Computed values

rhombohedral Al$_5$P$_3$Sb$_2$ (R3m)
functional: HISS+SOC
computed energy band gap: 0.74 eV

cubic Cu$_7$Ge (Fm-3m), shear strain of +1.5% between the [110] and [001] directions
functional: r2SCAN
computed energy band gap: 0.00 eV

monoclinic CoC$_2$N$_2$S$_2$ (C2/m)
functional: HSE06
computed energy band gap: 2.77 eV
expt.: band gap 3.2 eV (powder, diffuse reflectance)

2H-WTe$_2$, +2.4% biaxial strain parallel to (0001), zero out-of-plane strain
functional: evGW0@PBEsol
computed energy band gap: 0.91 eV
expt.: WTe2 (1T', 6-layer polytype): band gap 0.06 eV (quantum spin Hall monolayer on bilayer graphene/6H-SiC, ARPES)

tetragonal MgW$_2$Si$_2$ (P4/mbm)
functional: HSE06
computed energy band gap: 0.00 eV

rhombohedral Al$_3$B$_2$As$_5$ (R3m), under biaxial strain of +2.4% in the (10-10) plane
functional: HSE06
computed energy band gap: 1.10 eV

hexagonal Y$_2$In (P6$_3$/mmc), ε_[1-100] = +1.2%, uniaxial
functional: LDA
computed energy band gap: 0.00 eV

LaCu2InO4 (P-3m1), +3% biaxial strain in the (0001) plane
functional: HISS+SOC
computed energy band gap: 2.23 eV